DFT results

ordered Si₀.₅Ge₀.₅ (space group P6₃/mmc, hexagonal), at 4.5 GPa by PBEsol+SOC -> DOS at the Fermi level 0.329 states/eV per atom
ordered In₀.₅Ga₀.₅N (space group P3m1, trigonal) by BLYP -> volume per atom 14.7 Å³/atom
NiCu2 (space group Fm-3m) by PBE -> ΔEf 0.43 eV atom⁻¹
orthorhombic Se₂Si (space group Ibam, orthorhombic) by GW (G0W0 from PBE) -> theoretical band-gap energy 2.84 eV; vs measured: Se2Si (phase not stated): band gap 2.4 eV
ordered PbS₀.₅Se₀.₅ (space group Pmm2, orthorhombic) by LDA -> electron band mass 0.11 m_0
VWO5 (space group Pmm2), +3% biaxial strain in the (001) plane by PBE -> cell length a 3.957 Å, b 12.66 Å, c 3.803 Å, mass density 5.486 g/cm^3, mean nearest-neighbour (NN) spacing 1.851 Å, shortest center-to-vertex distance in the V coordination polyhedron 1.647 Å
AsCIn₂K (space group P4mm, tetragonal) by PET-OMat-S (machine-learned potential) (remark: without LO-TO splitting) -> maximum zone-center phonon frequency (no LO-TO splitting) 324 cm-1
ordered InP₀.₂₅As₀.₇₅ (space group R3m, rhombohedral), at 1 GPa by PBE+D3 -> volume per atom 27.9 Å³/atom
N₅Ti₄V (space group Immm, orthorhombic) by PBEsol -> density of states N(E) averaged over approximately EF ± 0.2 eV 0.502 states/eV per atom
FeAl (space group Pm-3m), +1% biaxial strain in the (001) plane by MEAM (force field) -> volume per atom 12.5 Å³/atom; vs measured: unstrained FeAl (Pm-3m): volume 12.32 Å³/atom (diffraction)
Ge₂HfO₈Zr (space group C222, orthorhombic) by r2SCAN (remark: doubtful: it includes the strain energy of another functional's geometry) -> ΔEf -2.73 eV atom⁻¹
ordered Sc₀.₈In₀.₂N (space group R3̄m, rhombohedral), +3% biaxial strain in the (0001) plane, other dimensions held by PBEsol -> theoretical band-gap energy 0.47 eV
Cl₆IrNi (space group C2, monoclinic) by PBE+D3(BJ) -> mass density 4.458 g/cm^3, mean nearest-neighbour (NN) spacing 2.334 Å, cell length a 5.968 Å, b 10.34 Å, c 5.933 Å, β angle of the conventional unit cell 109.3 °
Al₄AuCu (space group Cccm, orthorhombic) by PBE -> volume per atom 16.4 Å³/atom
MoN₂Zr (space group P3̄m1, trigonal), +0.5% biaxial strain in the (0001) plane by PBE -> volume per atom 11.2 Å³/atom
ordered Mg₀.₆₂₅Cd₀.₃₇₅S (space group P4̄, tetragonal) by SevenNet-0 (machine-learned potential) (remark: without LO-TO splitting) -> maximum zone-center phonon frequency (no LO-TO splitting) 343 cm-1
B₂CrMg₃O₈ (space group Pc, monoclinic) by PBE+U -> magnetic moment 0.14 Bohr magnetons per atom
AsClCu₂ (space group P4mm, tetragonal) by LDA (remark: doubtful: it includes the strain energy of another functional's geometry) -> ΔEf -0.09 eV atom⁻¹
MoReS₄ (space group P6̄m2, hexagonal) by PBEsol+D3(BJ)-ATM -> ΔEf -0.78 eV atom⁻¹
wurtzite BP, +1.5% uniaxial strain along [11-20] by GW (G0W0 from PBE) -> theoretical band-gap energy 1.60 eV; vs measured: unstrained BP (F-43m): band gap 2.0 eV (300 K)
O₃ScY (space group R3̄c, rhombohedral) by HSE06 -> theoretical direct gap Eg,dir 5.444 eV
AlInO₃ (space group Cm, monoclinic) by PW91 -> theoretical direct gap Eg,dir 1.526 eV
O₄TaY (space group P4̄m2, tetragonal) by PBEsol -> ΔEf -3.17 eV atom⁻¹; vs measured: O4TaY (M' monoclinic, P2/c): formation enthalpy -2067 kJ/mol (powder, 298 K, oxide melt solution calorimetry with literature oxide enthalpies)
AlGaN₈Y₆ (space group C2/m, monoclinic) by PBEsol (remark: without LO-TO splitting) -> maximum zone-center phonon frequency (no LO-TO splitting) 593 cm-1